hybrid DFT (HSE06) run on thallium indium chloride TlInCl₃ (R3), biaxial ε∥ = +0.75%, (0001) plane finished: calculated smallest direct gap = 3.099 eV
DFT (r2SCAN) run on niobium aluminum nitride NbAlN₂ (I4₁/amd) finished: energy of formation = -1.12 eV per atom
PET-MAD-S 1.6 (machine-learned potential) run on niobium tantalum carbide Nb₂TaC₃ (Immm) finished: bulk modulus = 230 GPa
PBEsol+DMFT run on 2H-BaNiO₃ finished: largest lasting moment of a d shell in the paramagnet = 0.000 μB, largest instantaneous moment of a d shell = 1.181 μB
HSE06+D3 run on In2SeS (P3m1) (remark: without LO-TO splitting) finished: top optical phonon = 281 cm⁻¹
DFT (PBEsol) run on strontium gallium sulfide Sr₃Ga₂S₆ (I4/mmm) finished: elastic constant C33 = 102.0 GPa, elastic constant C44 = 12.87 GPa, Poisson's ratio (Hill average) = 0.397
DFT (r2SCAN) run on Al₂PSb (R3m) finished: lowest optical phonon at the zone centre (negative if imaginary) = 80.67 cm⁻¹, mean lattice thermal conductivity at 300 K = 38.42 W/(m K), lattice thermal conductivity across the c axis at 300 K = 42.39 W/(m K), lattice thermal conductivity along the c axis at 300 K = 30.49 W/(m K), mean lattice thermal conductivity at 300 K with a single isotope of each element = 39.43 W/(m K)
PBEsol+D3 run on Ni2In-type Mg₂Sn finished: energy of formation = -0.11 eV per atom [measured: Mg2Sn (antifluorite, Fm-3m): formation enthalpy = -76.57 kJ/mol (300 K)]
DFT (r2SCAN) run on GeMgO₈P₂ (C2/m), uniaxial strain ∥ [001]: -1% finished: lattice constant a = 7.683 Å, lattice constant b = 5.147 Å, lattice constant c = 6.298 Å, density = 3.826 g/cm³, mean distance to the nearest neighbour = 1.591 Å, shortest distance from Mg to its first shell of neighbours = 1.975 Å
MACE-MPA-0+D3(BJ) (machine-learned potential) run on lanthanum scandium copper oxide LaScCu₂O₄ (P3̄m1) (remark: without LO-TO splitting) finished: top optical phonon = 729 cm⁻¹
DFT (PBEsol) run on Rb4KH5 (R-3m) (remark: doubtful) finished: mean electron mass = 0.47 electron masses
DFT (r2SCAN) run on AsCl₆MgTl (P312), lattice fixed to that of MgTlSbCl₆ (remark: without LO-TO splitting) finished: top optical phonon = 279 cm⁻¹
hybrid DFT (HSE06) run on PdFe8 (I4/mmm) finished: calculated band gap = 0.00 eV
DFT (PBEsol) run on La₃YAl₈ intermetallic (P3m1) finished: density of states within about 0.4 eV of the Fermi level = 0.601 states/eV per atom, shear modulus (Hill average) = 49.52 GPa, Young's modulus (Hill average) = 121.0 GPa, elastic constant C11 = 145.3 GPa, elastic constant C12 = 37.27 GPa, elastic constant C13 = 43.88 GPa
mBEEF run on K2SF4Cl2 (I4/m) finished: energy of formation = -1.87 eV per atom
r2SCAN+rVV10 run on γ-FeSi₂, biaxial ε∥ = -0.5%, (111) plane finished: volume = 12.6 Å³ per atom [measured: unstrained FeSi2 (P4/mmm): volume = 12.88 Å³/atom (diffraction)]